Within PET-OMat-S (machine-learned potential), MnTe [P6_3/mmc] (biaxially strained by -1.2% in the (0001) plane) (remark: doubtful: it relaxed to a cell whose proportions differ from the given one's by over 8%) is found to have a volume per atom of 23.1 Å³/atom. When unstrained MnTe (Fm-3m) is measured, the volume is 26.73 Å³/atom (diffraction). Within DFT-PBE, CdO4Se [Cmcm] is found to have a volume per atom of 15.3 Å³/atom. Ag2CuSn [Pmn21] (-1.6% biaxial strain in the (100) plane) was studied in DFT-PBEsol, where its volume per atom equals 16.5 Å³/atom. AlAs3Ga2 [Imm2] (biaxially strained by -1.5% in the (001) plane) was studied in DFT (r2SCAN), where its volume per atom equals 22.4 Å³/atom. Within DFT (r2SCAN), Br2GeIRb [P4/mmm] (under an applied pressure of 4 GPa) is found to have a volume per atom of 31.4 Å³/atom. Within non-SCC DFTB (tight binding), 21R-SiC [R3m] is found to have a volume per atom of 10.5 Å³/atom. Experimentally, SiC (P3m1) has a volume of 10.34 Å³/atom (diffraction). Within DFT-PBE, N5Nb2Ta2Zr [R3m] is found to have a volume per atom of 11.0 Å³/atom. In2O [Pn-3m] was studied in DFT-PBEsol, where its volume per atom equals 21.1 Å³/atom. Within PET-OMat-S (machine-learned potential), OSTa [Pmn2_1] (under an applied pressure of 1.5 GPa) is found to have a volume per atom of 15.5 Å³/atom. Cd2MgS3 [P3m1] (biaxially strained by +2.4% in the (0001) plane) was studied in PET-OMat-S (machine-learned potential), where its volume per atom equals 25.8 Å³/atom. Within SevenNet-l3i5 (machine-learned potential), GeLi2O6Te [R3] is found to have a volume per atom of 9.8 Å³/atom. NiSi2 [Fm-3m] (-1.5% uniaxial strain along [001]) was studied in GFN1-xTB (tight binding), where its volume per atom equals 14.9 Å³/atom. In the lab, unstrained NiSi2 (Fm-3m) shows a volume of 13.17 Å³/atom (diffraction). Within DFT-PBE, FLi (under an applied pressure of 5 GPa) is found to have a volume per atom of 8.0 Å³/atom. Experiment gives FLi (Fm-3m) at ambient pressure a volume of 8.17 Å³/atom (diffraction). PdAg2Cu3Sn2 [Pm] was studied in PET-OMat-S (machine-learned potential), where its volume per atom equals 16.5 Å³/atom. MgZnGe2O6 [R3] (+1.5% biaxial strain in the (0001) plane) was studied in rigid-ion Morse (force field), where its volume per atom equals 10.0 Å³/atom. Ni5PtSi3 [Amm2] (biaxially strained by -2.4% in the (001) plane) was studied in PET-OMat-S (machine-learned potential) (remark: doubtful: it relaxed to a cell whose proportions differ from the given one's by over 8%), where its volume per atom equals 11.8 Å³/atom.